ordered Cs0.5K0.5NbO3 [Amm2]
functional: HSE06
volume: 15 A^3/atom

Mg2 Pb1 Te4 Zn1 [Pm]
functional: PBEsol
volume: 33 A^3/atom

Ba2 In1 Te4 [P2_1/m], (001)-plane biaxial strain: +2%
functional: PBEsol
volume: 37 A^3/atom

Cr2 N5 Ti1 W2 [P3m1], P3m1 site ordering, fraction of unlike pairs = 10%
functional: PET-OMat-S (machine-learned potential)
volume: 10 A^3/atom

Au1 Lu2 Mg3 Pd2 Y1 [Amm2]
functional: PET-OMat-S (machine-learned potential)
volume: 22 A^3/atom

Be1 Hg2 Se5 Zn2 [R3m]
functional: PBEsol
volume: 24 A^3/atom

Ag4 Mg1 Sn1 [F-43m]
functional: PET-OMat-S (machine-learned potential)
volume: 20 A^3/atom

SrMnIn3 [Pm-3m]
functional: PBEsol
volume: 26 A^3/atom

B3 In1 P4 [P3m1]
functional: rev-vdW-DF2
volume: 15 A^3/atom

Au1 Cu1 K2 Te2 [C2/m]
functional: HSE06
volume: 37 A^3/atom

tetragonal CaTiO3 [I4/mcm], +2.4% [100] uniaxial strain
functional: r2SCAN
volume: 11 A^3/atom
experimental value: unstrained CaTiO3 (I4/mcm): volume = 11.76 Å³/atom (298 K, diffraction)

NbMoRuCo [F-43m], -2.4% uniaxial strain along [111]
functional: r2SCAN
remark: doubtful
volume: 15 A^3/atom